Calculated properties

As3Cd4Rb (No. 166) / PBEsol / electronic density of states near the Fermi level (within about 0.4 eV): 0.081 states/eV per atom
C5Ge3Si5Sn3 (No. 6), B_C (site 5 of 5), x_B = 20% / PBEsol / electronic density of states near the Fermi level (within about 0.4 eV): 0.143 states/eV per atom
SiTi (No. 65) / PW91 / electronic density of states near the Fermi level (within about 0.4 eV): 0.623 states/eV per atom
Ir2MgSi (No. 225), neutral Si_Ir, 32-atom host supercell / optB88-vdW / electronic density of states near the Fermi level (within about 0.4 eV): 0.310 states/eV per atom
AgAl6Cu (No. 47), Ni_Cu, 1 out of 4 / SCAN (remark: doubtful) / electronic density of states near the Fermi level (within about 0.4 eV): 0.313 states/eV per atom
C3Ge3Si4Sn2 (No. 156), neutral Sn_Si (site 1 of 4), 36-atom host supercell / PBEsol / electronic density of states near the Fermi level (within about 0.4 eV): 0.134 states/eV per atom
MnNbP (No. 62) / PBEsol / electronic density of states near the Fermi level (within about 0.4 eV): 0.830 states/eV per atom / near-EF spin polarization: -35.40 % / maximum site-projected spin moment: 0.927 Bohr magnetons [lab value: ordered moment 1.2 μB (orthorhombic Pnma, for Mn, earlier magnetic structure determination)]
N3Nb4Ta2 (No. 12) / PBE / electronic density of states near the Fermi level (within about 0.4 eV): 0.398 states/eV per atom
AsBiCaZn2 (No. 156), neutral Bi_i, 30-atom host supercell / PBEsol / electronic density of states near the Fermi level (within about 0.4 eV): 0.178 states/eV per atom
ordered Al0.75In0.25 (No. 166), ε_biaxial = -1.5%, strain plane (111) / AM05 / electronic density of states near the Fermi level (within about 0.4 eV): 0.439 states/eV per atom
ordered Hf0.5Zr0.5STe (No. 6), As_S (site 2 of 4), x_As = 25% / LDA / electronic density of states near the Fermi level (within about 0.4 eV): 0.310 states/eV per atom
LuRu2Si2 (No. 139), In_Si, 1 out of 10 / PBE / electronic density of states near the Fermi level (within about 0.4 eV): 0.508 states/eV per atom